Sn2SeS3 (R-3m), +2.4% biaxial strain in the (0001) plane, other dimensions held
functional: PBEsol
remark: doubtful
static dielectric constant ε_0: 15.0

Cd2Si2P3As (C2)
functional: mTASK
calculated minimum vertical band gap: 2.271 eV

A15 Nb3Si (Pm-3n)
functional: LDA
volume: 16.0 Å³ per atom
measured: Nb3Si (Pm-3m): volume 18.79 Å³/atom (diffraction)

TaLaO4 (I41/a), at 1.5 GPa
functional: r2SCAN
min. optical phonon freq. at Γ (imag. as negative): 63.97 cm^-1
average ε_∞: 4.178
direction-averaged n(0): 2.044
n_e − n_o: -0.034
measured: TaLaO4 (monoclinic P21/c) at ambient pressure: electronic permittivity 4.63 (ceramic, 300 K, infrared reflectivity fit)

SnPb2MgSe4 (C2/m), at 3 GPa
functional: HSE06
cell length a: 13.84 Å
b lattice parameter: 4.136 Å
unit-cell parameter c: 7.206 Å
calculated density: 7.148 g/cm^3
mean nearest-neighbour (NN) spacing: 2.834 Å
shortest Pb nearest-neighbour distance: 2.945 Å

CdZnLa2 (Pmm2)
functional: SOGGA
density of states within about 0.2 eV of the Fermi energy: 0.826 states/eV per atom
mean carrier speed at the Fermi energy: 3.249 10⁵ m/s

Al8HfZr3 (P3m1)
functional: r2SCAN+SOC
volume: 17.4 Å³ per atom

Pb2ZnPdLa (I-4m2)
functional: optB88-vdW
volume: 25.9 Å³ per atom

IrRuMnNb (F-43m), +1% biaxial strain in the (111) plane
functional: r2SCAN
cell length a: 6.248 Å
calculated density: 12.01 g/cm^3
mean nearest-neighbour (NN) spacing: 2.673 Å
shortest Ir nearest-neighbour distance: 2.676 Å
maximum first-shell Ir–neighbour separation r_max: 2.715 Å
lattice strain Δd/d_0 of the (111) planes: -0.699 %

Zn2CaPCl3 (Pm)
functional: HSE06
calculated bandgap energy: 2.79 eV

MgAg2GeS2Se2 (Fmm2)
functional: PBEsol
volume: 23.5 Å³ per atom

TaRh2 (Cmmm), -0.8% biaxial strain in the (001) plane
functional: r2SCAN
maximum first-shell Ta–neighbour separation r_max: 2.991 Å
lattice strain Δd/d_0 of the (001) planes: 0.804 %

NbTaSc2O8 (P2)
functional: HSE06
min. optical phonon freq. at Γ (imag. as negative): 130.3 cm^-1

ReVS3Te (P3m1)
functional: rVV10
min. optical phonon freq. at Γ (imag. as negative): 33.25 cm^-1

W3Nb2C2N3 (P-6m2)
functional: r2SCAN
density of states within about 0.2 eV of the Fermi energy: 0.233 states/eV per atom

Mo4HfTa (P-3m1)
functional: AM05
remark: doubtful: it includes the strain energy of another functional's geometry
E_f: -0.04 eV atom⁻¹

Cs3SO4Br (P-43m)
functional: PBEsol
remark: doubtful
harmonic mean of the directional hole effective masses: 6.325 m_e

CuCs3F6 (P-1), at 4 GPa
functional: HSE06
volume: 19.0 Å³ per atom

RbAg2Cl3 (Immm)
functional: GAM
CBM effective mass: 0.39 m_e

HfSiC2 (P63mc)
functional: r2SCAN+rVV10
remark: doubtful: it includes the strain energy of another functional's geometry
E_f: -0.20 eV atom⁻¹

GaNaAs (C2/m)
functional: HSE06
volume: 23.4 Å³ per atom

paramontroseite VO2, +1.8% shear strain between [001] and [100]
functional: PBEsol
remark: without LO-TO splitting
top zone-centre optical mode: 647 cm^-1
measured: unstrained VO2 (low-temperature phase, P21/c): highest zone-centre phonon 710 cm⁻¹ (infrared-active, E perpendicular to a_m, infrared spectroscopy)

MgSrBaB2S6 (Cm), +1% biaxial strain in the (100) plane
functional: PBEsol
remark: without LO-TO splitting
top zone-centre optical mode: 855 cm^-1

YBaCuFeO5 (P4mm), +2% uniaxial strain along [001]
functional: r2SCAN-L
remark: not the ground state
net spin moment: 0.53 μ_B/atom

SnGe3Si6 (Imm2)
functional: PBEsol
E_f: 0.05 eV atom⁻¹

AlInSc2N4 (P4mm)
functional: HSE06
E_f: -1.22 eV atom⁻¹

SnMnNa2Cl6 (R3)
functional: HSE06
min. optical phonon freq. at Γ (imag. as negative): 71.95 cm^-1

Al2GaIn2Sb5 (R3m)
functional: PET-OMat-S (machine-learned potential)
volume: 32.6 Å³ per atom

SnGe2SiS8 (P-4)
functional: HSE06
calculated bandgap energy: 3.65 eV

Ni2Sc2Si (Immm), -1.5% biaxial strain in the (001) plane
functional: LDA
density of states within about 0.2 eV of the Fermi energy: 0.815 states/eV per atom
energy difference ΔE with respect to the unstrained lattice: 5.811 meV per atom
direction-averaged in-plane stress σ_ip (positive for tension): -4.241 GPa

CdAu2SiSe2Te2 (C2)
functional: PBEsol
E_f: -0.13 eV atom⁻¹

MoZrS4 (Pmmn)
functional: SCAN
density of states within about 0.4 eV of the Fermi energy: 0.537 states/eV per atom